- Ru11Rh [Amm2], +1.2% biaxial strain in the (010) plane: PBEsol electronic DOS in a window of about ±0.4 eV centered on the Fermi energy 0.845 states/eV per atom, strain energy 8.537 meV atom⁻¹, average in-plane normal stress (+ tensile, − compressive) 8.261 GPa
- InGa4AlP6 [R3], +1% biaxial strain in the (0001) plane: PBEsol average volume per atom 21.3 Å³/atom
- Ga4Se3S [P3m1]: LDA formation enthalpy -0.58 eV/atom
- Co₂Mn [P3̄m1], -1% [11̄00] uniaxial strain: LDA average volume per atom 9.7 Å³/atom
- Si₂GeO₆ [C222], under biaxial strain of -0.8% in the (001) plane: PBEsol d_max from Ge to its first coordination shell 1.729 angstrom, lattice strain perpendicular to the (001) planes 0.994 %
- ZrSe₂, two-dimensional structure: PW91 formation enthalpy -1.42 eV/atom
- NbSeTe, two-dimensional structure, strained +2% along both in-plane axes: PBEsol electronic DOS in a window of about ±0.2 eV centered on the Fermi energy 0.965 states/eV per atom, strain energy 8.160 meV atom⁻¹, mean in-plane stress (σ_xx + σ_yy)/2 (negative in compression) 1.741 N/m
- SnZrBa₂O₆ [P4/mmm], under biaxial strain of +2.4% in the (001) plane: LDA strain energy 16.40 meV atom⁻¹, average in-plane normal stress (+ tensile, − compressive) 7.675 GPa
- Al3InP4 [Amm2], Imm2 order: GFN1-xTB (tight binding) average volume per atom 22.7 Å³/atom
- monoclinic WO₃ [P2₁/c], +2% [010] uniaxial strain: PET-MAD-S 1.6 (machine-learned potential) strain energy 1.343 meV atom⁻¹, uniaxial stress σ (positive in tension) 1.078 GPa
- Nb₂Se₅ [I4/mmm], pressurized to 2 GPa: PBE electronic DOS in a window of about ±0.2 eV centered on the Fermi energy 0.512 states/eV per atom
- rammelsbergite (NiAs₂) [Pnnm]: SCAN electronic DOS in a window of about ±0.2 eV centered on the Fermi energy 0.379 states/eV per atom
- NiRuSi₂ [P4/mmm]: r²SCAN (remark: without LO-TO splitting) ω_max(Γ) 455 1/cm
- ordered Sn₀.₅GeSi₁.₅N₄ [Pm], under biaxial strain of +1.2% in the (010) plane: PBE (remark: without LO-TO splitting) ω_max(Γ) 984 1/cm
- ordered CsCl₀.₅Br₀.₅ [P4/mmm], (001) in-plane biaxial strain of +3.6%, no out-of-plane cell relaxation: PBE+D3(BJ) softest optical mode frequency at q = 0 (negative if unstable) 26.34 1/cm
- Bi₂Te₂Se [R3̄m], under biaxial strain of -1.5% in the (0001) plane: PBE+D3(BJ) (remark: without LO-TO splitting) ω_max(Γ) 154 1/cm [observed: Bi2Te2Se (R-3m): highest zone-centre phonon 155 cm⁻¹ (at 10 K, by Raman scattering, on a single crystal)]
- GaBP2 [R3m], +1% uniaxial strain along [0001]: rSCAN strain energy 1.299 meV atom⁻¹, uniaxial stress σ (positive in tension) 2.688 GPa
- Hf2NbTi2C5 [R3m], -0.75% biaxial strain in the (0001) plane: PBE calculated energy band gap 0.00 eV
- Na2MnCl4 [Pbam], spins ferromagnetic: RPBE formation enthalpy -1.65 eV/atom
- CrB-type CaSi, pressurized to 4 GPa: PBEsol d_max from Si to its first coordination shell 2.396 angstrom, volumetric strain -6.032 %
- SiO2 [P6222], -4.5% uniaxial strain along [1-100]: PBE direction-averaged hole mass m_h (harmonic mean) 2.308 m_e
- NiPdPtFe [Pmmm], under biaxial strain of -1.2% in the (100) plane: EAM (force field) average volume per atom 12.8 Å³/atom
- InAg₂ [P6₃/mmc], pressurized to 2.5 GPa: PBE electronic DOS in a window of about ±0.2 eV centered on the Fermi energy 0.242 states/eV per atom
- ordered ZnS₀.₂Te₀.₈ [R3m]: PBE mass per unit volume 5.231 g/cm³, mean NN distance 2.577 angstrom, unit-cell parameter a 4.278 angstrom, lattice parameter c 52.24 angstrom, average Zn-site bond length (4 nearest neighbors) 2.619 angstrom
- HgCl [I4/mmm]: rev-vdW-DF2 formation enthalpy -0.62 eV/atom [observed: formation enthalpy -265.4 kJ/mol for Hg2Cl2 (calomel, 298.15 K)]
- SnSi3O8 [Fmm2], at 1 GPa: SevenNet-l3i5 (machine-learned potential) average volume per atom 20.1 Å³/atom
- PbCdSSe [R3m], under biaxial strain of +1.6% in the (0001) plane: PBEsol unit-cell parameter a 4.132 angstrom, lattice parameter c 19.53 angstrom, mass per unit volume 7.427 g/cm³, mean NN distance 2.825 angstrom, minimum distance from Se to its nearest neighbors 2.842 angstrom, d_max from Se to its first coordination shell 3.017 angstrom
- hexagonal close-packed Re, (0001) in-plane biaxial strain of +1.5%, no out-of-plane cell relaxation: PBEsol softest optical mode frequency at q = 0 (negative if unstable) 76.04 1/cm
- CuAgIrRu [P3m1]: MACE-MPA-0 (machine-learned potential) formation enthalpy 0.20 eV/atom
- GeBiGaS₄ [I4̄m2]: PET-OMat-S (machine-learned potential) softest optical mode frequency at q = 0 (negative if unstable) -168.0 1/cm
- NiCl₂ [P3̄m1]: rev-vdW-DF2 bulk elastic modulus 32 GPa [observed: NiCl2 (R-3m): bulk modulus 25.3 GPa]
- CrLiS₂ [C2/m], (001) in-plane biaxial strain of +1.6%, no out-of-plane cell relaxation: PBEsol mean NN distance 2.438 angstrom, minimum distance from S to its nearest neighbors 2.393 angstrom, d_max from S to its first coordination shell 2.601 angstrom